First-principles data

| crystal | space group | measured | functional | formation energy [eV per atom] |
|---|---|---|---|---|
| HfTiO4 | Cmmm | HfTiO4 (orthorhombic alpha-PbO2 type, disordered, Pbcn): formation enthalpy -2034 kJ/mol (powder, 298 K, oxide-melt solution calorimetry with tabulated oxide enthalpies) | DFT-r2SCAN | -3.5 |
| Cu6Sr2Sb5 | I4/mmm, #139 | - | DFT-r2SCAN | -0.3 |
| Al9Au2Ca3 | Immm, #71 | - | DFT-r2SCAN | -0.4 |
| LaSiAs3 | Pbca, #61 | - | DFT-r2SCAN | -0.8 |
| Ca4Au3In | Pmmm | - | DFT-r2SCAN | -0.7 |
| Ir3NiHf8 | C222, #21 | - | DFT-r2SCAN | -0.6 |
| Ba6NiAu2 | Pnnm | - | DFT-r2SCAN | -0.4 |
| ordered Zr0.75Ti0.25N | Pm-3m, #221 | - | DFT-r2SCAN | -1.9 |
| CeO5Se | C2/c, #15 | - | DFT-r2SCAN | -1.9 |
| Al3Ti12Ge | Pmmm, #47 | - | DFT-r2SCAN | -0.3 |
| HfTiON2 | I4mm | - | DFT-r2SCAN | -2.3 |
| MnPd6Sb | P4/mmm | - | DFT-r2SCAN | -0.4 |
| low-temperature orthorhombic ammonia borane (amminetrihydridoboron) | - | - | r²SCAN+rVV10 | -0.3 |
| ZrAgAu | P-6m2 | - | DFT-r2SCAN | -0.3 |
| Rb4MgCdSn2 | C2/m | - | DFT-r2SCAN | -0.3 |
| NiCoZr4P2 | Pm, #6 | - | DFT-r2SCAN | -1.0 |
| C7H6BrN5 | P-1, #2 | - | r²SCAN+rVV10 | 0.1 |
| TiInBa2Te5 | Cmc21, #36 | - | r²SCAN+rVV10 | -1.3 |
| Pd5Ni2Fe | Pbam, #55 | - | DFT-r2SCAN | -0.1 |
| VMoRh | P4/nmm | - | DFT-r2SCAN | -0.2 |
| AcIn2NaBr6 | R3, #146 | - | r²SCAN+rVV10 | -1.5 |
| ThEuAs2 | R-3m, #166 | - | r²SCAN+rVV10 | -1.7 |
| RhMo2V3 | P4/mmm, #123 | - | DFT-r2SCAN | -0.2 |
| Tc2YO8 | P-3m1, #164 | - | r²SCAN+rVV10 | -2.0 |
| TlAg2InSe4 | I-4 | - | r²SCAN+rVV10 | -0.4 |
| ThCr2Ge2 | I4/mmm | - | DFT-r2SCAN | -0.5 |
| Fe14Y2B | P42/mnm, #136 | - | DFT-r2SCAN | -0.1 |
| SnLa4Te2S | Imma, #74 | - | r²SCAN+rVV10 | -1.8 |
| FeTaGe | P4/nmm, #129 | - | DFT-r2SCAN | -0.3 |
| CoNb2P | P21/m, #11 | - | DFT-r2SCAN | -0.7 |
| Pa2CeRb3O9 | P-3m1, #164 | - | DFT-r2SCAN | -3.1 |
| InPd6Ge | P4/mmm, #123 | - | DFT-r2SCAN | -0.4 |